Formula, Symmetry, System, experiment, Method, Result
PtZnSn2, "P-3m1, #164", -, -, GGA-PBE, lattice constant a 4.392 Å; lattice constant c 5.232 Å; density 9.460 g/cm³; mean distance to the nearest neighbour 2.702 Å; shortest distance between two atoms 2.616 Å
half-Heusler LuNiBi, -, -, "a = 6.335 Å (polycrystal, powder X-ray diffraction)", GGA-PBEsol, lattice constant a 6.311 Å
InGaTe2, "R-3m, #166", "Hg at the Ga position (Hg(Ga)), on 1 of 7 sublattice sites", -, GGA-PBEsol, lattice constant a 4.255 Å; lattice constant c 20.69 Å; mean distance from the doped site to its 6 nearest neighbours 3.027 Å; change in volume per atom 0.700 %
WTeO6, "R-3, #148", -, -, GGA-PBEsol, lattice constant a 5.087 Å; lattice constant c 13.14 Å; density 6.894 g/cm³; mean distance to the nearest neighbour 1.902 Å; shortest distance between two atoms 1.900 Å